Calculations on Ni9Al3C in P4/mmm (at 3 GPa) with PBE yield a computed band gap of 0.00 eV.

Calculations on NbMoSSe$_3$ in P3m1, No. 156 (+1% biaxial strain parallel to (0001), zero out-of-plane strain) with rev-vdW-DF2 yield a computed band gap of 0.00 eV.

With LDA, we obtain for NaTiSSe in Pmm2, No. 25 (+3% equibiaxial strain in (001)) a net moment of 0.22 μB/atom.

Calculations on In$_3$Ga$_2$AlP$_6$ in Cm, No. 8 with PET-MAD-S 1.6+D3(BJ) (machine-learned potential) yield an energy of formation of -0.44 eV/atom.

Calculations on CuNiSeTe in Pmm2, No. 25 (cell parameters taken from CuFeSeTe) with rev-vdW-DF2 yield a density of states within about 0.4 eV of the Fermi level of 0.971 states/eV per atom.

Calculations on ordered PbS$_{0.5}$Se$_{0.5}$ in P4/nmm, No. 129 (-2.4% [001] uniaxial strain) with r2SCAN yield a volume of 27.6 Å³/atom.

Calculations on TaS$_2$ in Pa$\bar{3}$, No. 205 with PBE+D3(BJ) yield a volume of 18.2 Å³/atom. As measured, TaS2 (Fmm2) has a volume of 35.06 Å³/atom (diffraction).

With PBEsol, we obtain for B4 MgO (P = 1.5 GPa) a static permittivity of 6.9. In experiments on MgO (Fm-3m) at ambient pressure, the static permittivity is 9.8 (bulk).